DFT results

DFT (LDA) gives TaZr2C2N (space group I4/mmm) a theoretical band gap of 0.0 eV.

vdW-DF3-opt1 predicts that La2AgP2O (space group C2/m) (remark: doubtful: the gap is so narrow that the bands may be crossed or inverted) has a theoretical band gap of 0.1 eV.

HSE12s gives Ni2CuIn (space group P4/mmm) a theoretical band gap of 0.0 eV.

hybrid DFT (HSE06) gives lead(IV) sulfide (space group I4/mcm) a theoretical band gap of 0.6 eV.

r2SCAN+D3(BJ) predicts that Al2B2P3As (space group P3m1) (+1.5% shear, axes [0001] and [11-20]) has a theoretical band gap of 0.3 eV.

HISS+SOC gives Cs2RbAuC4N4 (space group Cc) a theoretical band gap of 5.8 eV.

hybrid DFT (HSE06) gives InAl2P3 (space group P6322) ((10-10) plane strained biaxially by -3.6%, remaining dimensions unchanged) a theoretical band gap of 0.0 eV.

hybrid DFT (HSE06) gives NaGeP (space group P3m1) a theoretical band gap of 1.2 eV.

HSE06+D3(BJ) gives NbTe2Br2 (space group P-1) (cell parameters taken from NbSe2Br2) a theoretical band gap of 0.8 eV.

hybrid DFT (HSE06) predicts that Ta2NbCN2 (space group Imm2) has a theoretical band gap of 0.0 eV.

hybrid DFT (HSE06) predicts that Ga2MgSiO6 (space group I4/m) has a theoretical band gap of 2.0 eV.

MS0 predicts that Gd2CN2O2 (space group P-3m1) has a theoretical band gap of 3.9 eV.

hybrid DFT (HSE06) gives Ga3Sr3Ge2SbO14 (space group P321) a theoretical band gap of 5.1 eV.

hybrid DFT (HSE06) gives MoO3 (space group P-421m) a theoretical band gap of 2.5 eV. In the lab, MoO3 (orthorhombic, Pnma) shows a band gap of 3.03 eV (powder, UV-vis diffuse reflectance).

r2SCAN50 gives HgZn2S3 (space group R3m) a theoretical band gap of 4.4 eV.

LDA+SOC gives Rh2MgSi (space group P4/mmm) a theoretical band gap of 0.0 eV.